DFT results

Calculations on wurtzite cadmium(II) telluride in P6₃mc with PBE+D3 yield an elastic constant C33 of 65.94 GPa, an elastic constant C44 of 9.94 GPa, a Poisson's ratio (Hill average) of 0.365, a longitudinal speed of sound in a polycrystal of 3.115 km/s, a transverse speed of sound in a polycrystal of 1.438 km/s and an elastic Debye temperature of 147.3 K. As measured, CdTe (F-43m) has a Poisson's ratio of 0.4. As measured, CdTe (sphalerite, F-43m) has a Debye temperature of 158 K (best fit to thermal property data). As measured, CdTe (zincblende, F-43m) has a longitudinal speed of sound of 3.4 km/s (300 K) and a transverse speed of sound of 1.7 km/s (300 K).

Calculations on trigonal Ga₂InN₃ in P3m1 with DFT-r2SCAN yield an elastic constant C33 of 357.6 GPa, an elastic constant C44 of 68.56 GPa, a Poisson's ratio (Hill average) of 0.291, a Vickers hardness (empirical estimate) of 12.43 GPa, a longitudinal speed of sound in a polycrystal of 6.598 km/s and a transverse speed of sound in a polycrystal of 3.585 km/s.

Calculations on trigonal Ga₃PAs₂ in P3m1 with DFT (LDA) yield an elastic constant C33 of 162.2 GPa and an elastic constant C44 of 43.58 GPa.

Calculations on hexagonal hafnium dioxide (HfO₂) in P6₃mc with PBE+D3(BJ) yield an elastic constant C33 of 31.46 GPa, an elastic constant C44 of 18.65 GPa and a Poisson's ratio (Hill average) of 0.214. Experimentally, HfO2 (phase not stated) has a Poisson's ratio of 0.2.

Calculations on trigonal InSc₂N₃ in P3̄m1 with DFT-PBEsol yield an elastic constant C33 of 384.9 GPa and an elastic constant C44 of 102.6 GPa.

With DFT-PBE, we obtain for tetragonal Pb₅InY₂ in I4/mmm an elastic constant C33 of 59.64 GPa, an elastic constant C44 of 22.22 GPa, a Poisson's ratio (Hill average) of 0.369, a longitudinal speed of sound in a polycrystal of 2.667 km/s, a transverse speed of sound in a polycrystal of 1.214 km/s and an elastic Debye temperature of 133.1 K.

With DFT (LDA), we obtain for rhombohedral AlY₃N₄ in R3̄m (keeping the Y₃ScN₄ lattice) an elastic constant C33 of 339.9 GPa and an elastic constant C44 of 86.75 GPa.

With PBE+D3, we obtain for rhombohedral indium monophosphide (InP) in R3̄m an elastic constant C33 of 139.1 GPa and an elastic constant C44 of 25.67 GPa.

Calculations on tetragonal InSc₂BiN₄ in P4/mmm with DFT-PBE yield an elastic constant C33 of 266.7 GPa and an elastic constant C44 of 85.90 GPa.

With DFT (LDA), we obtain for Ag2YInS4 in I-4 an elastic constant C33 of 87.22 GPa, an elastic constant C44 of 10.58 GPa, a Poisson's ratio (Hill average) of 0.436, a longitudinal speed of sound in a polycrystal of 4.087 km/s, a transverse speed of sound in a polycrystal of 1.375 km/s and an elastic Debye temperature of 161.5 K.

With DFT-PBE, we obtain for tetragonal ordered Sc₀.₅In₀.₅N in P4/mmm an elastic constant C33 of 275.9 GPa, an elastic constant C44 of 125.7 GPa, a Poisson's ratio (Hill average) of 0.240, a longitudinal speed of sound in a polycrystal of 7.185 km/s, a transverse speed of sound in a polycrystal of 4.201 km/s and an elastic Debye temperature of 600.2 K.

With PBE+D3(BJ), we obtain for BiLiOS in P4/nmm an elastic constant C33 of 89.78 GPa, an elastic constant C44 of 37.70 GPa and a Poisson's ratio (Hill average) of 0.266.

Calculations on SiGe in R-3m with DFT-PBE yield an elastic constant C33 of 162.7 GPa and an elastic constant C44 of 49.52 GPa.

With PBE+D3(BJ), we obtain for γ-indium(II) selenide an elastic constant C33 of 34.17 GPa, an elastic constant C44 of 10.43 GPa and a Poisson's ratio (Hill average) of 0.267. When it is measured, the C33 is 36 GPa.

With DFT-PBEsol, we obtain for tetragonal strontium dioxide (SrO₂) in I4/mmm (external pressure of 4 GPa) an elastic constant C33 of 182.3 GPa, an elastic constant C44 of 32.02 GPa, a Poisson's ratio (Hill average) of 0.293, a longitudinal speed of sound in a polycrystal of 5.860 km/s, a transverse speed of sound in a polycrystal of 3.172 km/s and an elastic Debye temperature of 447.0 K.

With DFT-r2SCAN, we obtain for Ba3Zr2O7 in I4/mmm an elastic constant C33 of 225.2 GPa, an elastic constant C44 of 55.07 GPa, a Poisson's ratio (Hill average) of 0.271, a longitudinal speed of sound in a polycrystal of 6.076 km/s, a transverse speed of sound in a polycrystal of 3.406 km/s and an elastic Debye temperature of 447.1 K.